DFT results

With GGA-PBE, we obtain for monoclinic CrAlB$_{3}$ (#8) (-3% biaxial strain in the (001) plane) a mean atomic volume of 8.7 A^3/atom.
Calculations on tetragonal YVO$_{2}$Se$_{2}$ (#115) (at 1.5 GPa) with GGA-PBE yield a mean atomic volume of 19.5 A^3/atom.
Calculations on Co3NiSi8 (C2/m) (+1% uniaxial strain along [100]) with PET-OMat-S (machine-learned potential) yield a mean atomic volume of 12.9 A^3/atom.
Calculations on orthorhombic manganese orthovanadate (Mn$_{3}$V$_{2}$O$_{8}$) (#64) with PBE+U yield a mean atomic volume of 12.5 A^3/atom. As measured, it has a volume of 11.96 Å³/atom (153 K, diffraction).
Calculations on monoclinic ordered PbS$_{0.375}$Se$_{0.375}$Te$_{0.25}$ (#6) with rev-vdW-DF2 yield a mean atomic volume of 29.9 A^3/atom.
Calculations on rhombohedral ordered CoGe$_{0.25}$Si$_{0.75}$ (#146) with GGA-PBEsol yield a mean atomic volume of 11.0 A^3/atom.
Calculations on wurtzite Si$_{0.5}$Ge$_{0.5}$ with GFN1-xTB (tight binding) yield a mean atomic volume of 23.2 A^3/atom.
With rev-vdW-DF2, we obtain for monoclinic ordered MoTe$_{1.75}$S$_{0.25}$ (#8) (-3% biaxial strain in the (001) plane) a mean atomic volume of 23.3 A^3/atom.
With PBE+D3(BJ), we obtain for BiVSe4 (P21/m) (started as P21/m) a mean atomic volume of 28.1 A^3/atom.
Calculations on tetragonal La$_{2}$S$_{2}$Te (#139) (at 2 GPa) with PET-OMat-S (machine-learned potential) yield a mean atomic volume of 29.2 A^3/atom.
Calculations on monoclinic NaSb (#14) (-3% uniaxial strain along [100]) with GGA-PBE yield a mean atomic volume of 30.1 A^3/atom. In the lab, unstrained NaSb (P21/c) shows a volume of 29.80 Å³/atom (diffraction).
With GFN1-xTB (tight binding), we obtain for monoclinic ordered Ga$_{0.75}$Al$_{0.25}$N (#6) (+2% biaxial strain in the (001) plane) a mean atomic volume of 13.2 A^3/atom.
Calculations on Mg2ZnO3 (P-3m1) (+1.6% uniaxial strain along [1-100]) with rigid-ion Morse (force field) yield a mean atomic volume of 9.4 A^3/atom.
With MEAM (force field), we obtain for aluminum nitride (AlN) (+2.4% uniaxial strain along [11-20]) a mean atomic volume of 10.5 A^3/atom. Experimentally, unstrained AlN (P63mc) has a volume of 10.43 Å³/atom (diffraction).
Calculations on tetragonal ZrMn$_{4}$Al$_{8}$ (#139) with vdW-DF-cx yield a mean atomic volume of 14.1 A^3/atom.
With GGA-PBE, we obtain for orthorhombic La$_{4}$Mn$_{5}$As$_{8}$ (#38) a mean atomic volume of 20.8 A^3/atom.
Calculations on orthorhombic barium iodide (#62) with PBEsol+D3(BJ) yield a mean atomic volume of 38.5 A^3/atom. When it is measured, the volume is 42.18 Å³/atom (diffraction).
Calculations on cubic BaWO$_{3}$ (#221) with GGA-PBEsol yield a mean atomic volume of 13.0 A^3/atom.
Calculations on MgB2C2 (P-3m1) with rSCAN yield a mean atomic volume of 7.3 A^3/atom.
With vdW-DF2, we obtain for MoAg (Cmmm) (remark: doubtful: it relaxed to a cell whose proportions differ from the given one's by over 8%) a mean atomic volume of 18.1 A^3/atom.
With PBE+D3(BJ), we obtain for monoclinic ordered W$_{0.5}$Mo$_{0.5}$SSe (#8) (+1.5% biaxial strain in the (100) plane) a mean atomic volume of 19.0 A^3/atom.
Calculations on tetragonal tungsten disilicide (#139) (-2.25% uniaxial strain along [100]) with rSCAN yield a mean atomic volume of 13.2 A^3/atom. Experimentally, unstrained WSi2 (I4/mmm) has a volume of 13.48 Å³/atom (diffraction).
Calculations on Pt5InPb (P4/mmm) with GGA-PBE yield a mean atomic volume of 18.6 A^3/atom.
Calculations on GeSi2O6 (C2) with CHGNet 0.3.0 (machine-learned potential) yield a mean atomic volume of 13.8 A^3/atom.
With rev-vdW-DF2, we obtain for cubic Mo$_{2}$Co (#225) (at 8 GPa) a mean atomic volume of 15.0 A^3/atom.
With GGA-PBEsol, we obtain for cubic ScInO$_{3}$ (#221) a mean atomic volume of 12.9 A^3/atom.
Calculations on tetragonal LuGaN$_{2}$ (#123) with GGA-PBEsol yield a mean atomic volume of 11.6 A^3/atom.
Calculations on hexagonal ordered InGa$_{0.5}$Al$_{0.5}$S$_{3}$ (#187) with PW91 yield a mean atomic volume of 21.5 A^3/atom.
With GGA-PBE, we obtain for CuAlSe2 (R-3m) a mean atomic volume of 23.0 A^3/atom. Experiment gives CuAlSe2 (I-42d) a volume of 21.54 Å³/atom (diffraction).
With GGA-PBE, we obtain for ZrPd2NiGe4 (Pm) a mean atomic volume of 17.2 A^3/atom.
Calculations on monoclinic ordered CdS$_{0.75}$Se$_{0.25}$ (#8) (at 2 GPa) with Stillinger-Weber (force field) yield a mean atomic volume of 24.7 A^3/atom.
With optB88-vdW, we obtain for monoclinic Sr$_{2}$PbSnO$_{6}$ (#12) (+3% biaxial strain in the (001) plane) a mean atomic volume of 15.3 A^3/atom.